We ran r²SCAN on InN2Sc (space group Pmmn) and found that its calculated energy band gap is 2.18 eV. When N2SiZn (space group I-42d) is calculated with WC, the calculated energy band gap is 3.27 eV. When GaSSeTl (space group P6_3mc) (under biaxial strain of +3.6% in the (0001) plane, other dimensions fixed) is calculated with LDA, the calculated energy band gap is 0.21 eV. When Ga2Sb (space group P6_3/mmc) (-1.2% uniaxial deformation along [0001]) is calculated with PBEsol, the calculated energy band gap is 0.00 eV. We ran HSE12s on B2BaIr2 (space group Fddd) and found that its calculated energy band gap is 0.00 eV. We ran LAK on TiRhAl2 (space group P-6m2) and found that its calculated energy band gap is 0.00 eV. We ran WC on SnHgSe2 (space group R3m) and found that its calculated energy band gap is 0.00 eV. When In3AlSb4 (space group P-43m) is calculated with HISS, the calculated energy band gap is 1.10 eV. We ran GW (G0W0 from r2SCAN) on In2AlGaAs2Sb2 (space group Pm) and found that its calculated energy band gap is 0.61 eV. When RbAuC2 (space group P42/mmc) is calculated with WC, the calculated energy band gap is 1.90 eV. We ran SCAN on Ge2Ni3Ru3Si (space group P-62m) and found that its calculated energy band gap is 0.00 eV. When N9Sb (space group R-3) is calculated with GW (G0W0 from PBEsol), the calculated energy band gap is 4.51 eV. When C2Ru4SSe (space group P-6m2) is calculated with HSE03+SOC, the calculated energy band gap is 0.00 eV. When AsCl4Sb3Te4 (space group Cm) (-2% isotropic strain within the (001) plane) is calculated with rVV10, the calculated energy band gap is 0.53 eV. We ran vdW-DF2 on delafossite AgAlO2 (space group R-3m) and found that its calculated energy band gap is 1.28 eV. When it is measured, the band gap is 3.2 eV (3-layer polytype, powder, diffuse reflectance). We ran HSE06 on Cu2GaO4Sc (space group P-3m1) (superlattice, 1/1 stacking) and found that its calculated energy band gap is 2.50 eV. We ran HSE06 on BaPd2Si (space group R-3m) and found that its calculated energy band gap is 0.00 eV. We ran r2SCAN+D3(BJ)-ATM on AgSeTeY (space group Cmm2) and found that its calculated energy band gap is 0.97 eV. We ran MS-B86bl on AlGa3N4 (space group P-43m) (+0.8% isotropic strain within the (001) plane) and found that its calculated energy band gap is 2.27 eV. When Al0.25Ga0.75N (alloy, amorphous) is measured, the optical gap is 4.1 eV (film, from transmission cutoff near 300 nm, UV-visible transmission). We ran HSE06 on Ca4FeN2NiPt2 (space group I4/mmm) (remark: doubtful) and found that its calculated energy band gap is 0.00 eV. We ran optB86b-vdW on PdSe2 (space group Pbca) (-1% uniaxial deformation along [100]) and found that its calculated energy band gap is 0.00 eV. As measured, unstrained PdSe2 (Pbca) has a band gap of 0.4 eV (powder, resistivity). When AuScSe2 (space group P-3m1) is calculated with HSE06, the calculated energy band gap is 1.01 eV. When NZr2 (space group P4_2/mnm) is calculated with r2SCAN+SOC, the calculated energy band gap is 0.00 eV. We ran HISS on HgSc4As4S (space group R3m) and found that its calculated energy band gap is 2.55 eV.